Calculated properties

PET-MAD-S 1.6 (machine-learned potential) gives Nb4N5 [I4/m] (+0.8% biaxial strain in the (001) plane) (remark: without LO-TO splitting) a highest optical phonon frequency at Γ of 588 cm-1.
M06-SX predicts that MgCN2 [I-4m2] has a theoretical band gap E$_g$ of 5.12 eV.
As measured, BaSnO3 (Pm-3m) has a volume of 13.87 Å³/atom (diffraction). PBEsol predicts that cubic barium stannate [#221] has an atomic volume of 14.1 Å^3/atom.
r2SCAN+SOC gives Cd$_4$SrY [#119] an average DOS within approximately ±0.2 eV of the Fermi level of 0.718 states/eV per atom.